Sr₂MnTaO₆ in I4/m / DFT (PBE) / V/N 13 Å³ per atom
BaAl₂ in I4₁/amd / r2SCAN meta-GGA / V/N 31 Å³ per atom
Li₂Ca in Fd-3m / r2SCAN meta-GGA / V/N 28 Å³ per atom [measured: volume 28.94 Å³/atom (diffraction)]
calcium zirconium hexafluoride in P4₂/m / r2SCAN+rVV10 / V/N 12 Å³ per atom
Tm₃Rh₂In₄ in P-6 / DFT (PBE) / V/N 22 Å³ per atom
YFe₄B₈ in Fmmm / r2SCAN meta-GGA / V/N 9 Å³ per atom
caesium copper trichloride in C2/c / r2SCAN+rVV10 / V/N 26 Å³ per atom [measured: CsCuCl3 (P6122): volume 26.94 Å³/atom (diffraction)]
dipotassium dicarbonate in C2 / r2SCAN meta-GGA / V/N 15 Å³ per atom
Bi₈B₂₇O₃₆F₉ in P1 / r2SCAN+rVV10 / V/N 13 Å³ per atom
copper germanium telluride in Imm2 / r2SCAN+rVV10 / V/N 26 Å³ per atom
ZnSe·2H₂O in Pmn2₁ / r2SCAN+D4 / V/N 12 Å³ per atom
ordered Ge₀.₅Si₀.₅HCl₃ in Pmc2₁ / r2SCAN+rVV10 / V/N 24 Å³ per atom